Q: What does vdW-DF-cx give for Ge7SSe3Te3 (#8) (remark: doubtful)?
A: The hole mass (harmonic mean over directions) is 0.188 m_e.

Task: estimate the PBE result for AlBNP (P3m1) (+1% biaxial strain in the (0001) plane) (remark: without LO-TO splitting).
Answer: top optical phonon 821 cm-1

Q: What does LDA give for ZrTe (P-6m2) (+1.5% biaxial strain in the (0001) plane)?
A: The volume is 23.3 Å³/atom.
When unstrained ZrTe (P-6m2) is measured, the volume is 23.68 Å³/atom (diffraction).

Q: What does PBEsol give for BaY2Zr (#187)?
A: The lowest optical phonon at the zone centre (negative if imaginary) is 19.76 cm⁻¹.

Q: What does PBE give for Al9Fe4La16 (#38)?
A: The largest spin moment on one atom is 2.300 μB.

Q: What does RPBE give for HfFe6Ge6-type LuMn6Sn6 (remark: doubtful: it includes the strain energy of another functional's geometry)?
A: The energy of formation is -0.06 eV/atom.

Q: What does PBE give for AsB6N3P2 (#157) (remark: doubtful: it includes the strain energy of another functional's geometry)?
A: The energy of formation is -0.09 eV/atom.

Q: What does r2SCAN+D3(BJ) give for 2H-SSeW (#186) (+1% (0001) biaxial strain)?
A: The energy relative to the unstrained cell is 3.128 meV/atom and the mean in-plane stress, positive in tension is 2.655 GPa.